DFT results

As measured, Mg3La (Fm-3m) has a volume of 26.29 Å³/atom (diffraction). At the PET-OMAD-S (machine-learned potential) level, Mg3La (Fm-3m) shows a volume of 26.0 Å³/atom.